Computed values

With GGA-PBE, we obtain for Zn5Ag5Sr2 (P6mm, hexagonal) (+1% biaxial strain in the (0001) plane) a computed energy gap of 0.0 eV.
With GGA-PBE, we obtain for caesium peroxide (Immm, orthorhombic) (at 2 GPa) an average volume per atom of 26 Å^3/atom. As measured, CsO (Immm) at ambient pressure has a volume of 26.11 Å³/atom (diffraction).
Calculations on Pt3NiGe2Si2 (Pm) (-1.2% uniaxial strain along [001]) with revPBE yield an average volume per atom of 16 Å^3/atom.
Calculations on Zn6Te5Se (P31m) with LDA yield a hole effective mass (harmonic mean over directions) of 0.224 m₀.
Calculations on CoNi3Si8 (P4/mmm) with LDA yield an average volume per atom of 13 Å^3/atom.
Calculations on Sn2PbSi (Pmm2) (-0.75% biaxial strain in the (001) plane) with GGA-PBE yield a longest Si–X distance (X = first-shell neighbor) of 2.745 angstrom and a strain perpendicular to the (001) plane of 0.749 %.
With GGA-PBE, we obtain for Zn3CdTe4 (Cm, monoclinic) (at 12 GPa) a mass density of 6.992 g/cm3 and a ⟨dNN⟩ of 2.541 angstrom.
With GGA-PBEsol, we obtain for alpha-cristobalite silicon(IV) oxide (+1.5% biaxial strain in the (001) plane) a computed energy gap of 5.5 eV. Experimentally, unstrained SiO2 (phase not stated) has a band gap of 9.0 eV (300 K).
With GGA-PBEsol, we obtain for ZnCdSSe (P3m1, trigonal) a hole effective mass (harmonic mean over directions) of 0.242 m₀, a GH of 21.02 GPa, a Hill Young's modulus EH of 56.49 GPa, a single-crystal elastic constant C11 of 84.69 GPa and a single-crystal elastic constant C12 of 45.79 GPa.
With r²SCAN, we obtain for PdHfTe2S2 (P2/m, monoclinic) a mass density of 6.915 g/cm3, a ⟨dNN⟩ of 2.590 angstrom, an a-axis lattice constant of 6.080 angstrom, a b-axis lattice constant of 3.747 angstrom, a lattice parameter c of 6.371 angstrom and a conventional unit-cell parameter β of 91.50 deg.
Calculations on Ga3In2N5 (C2, monoclinic) (-3% uniaxial strain along [010]) with HSE06@PBE yield a computed energy gap of 1.7 eV. Experiment gives Ga3In2N5 (alloy, P63mc) a band gap of 2.05 eV (film, optical transmission).
Calculations on TaFeP2I2 (P-6m2, hexagonal) (+1.6% biaxial strain in the (0001) plane) with LDA yield a net magnetic moment μ of 0.2 μB/atom.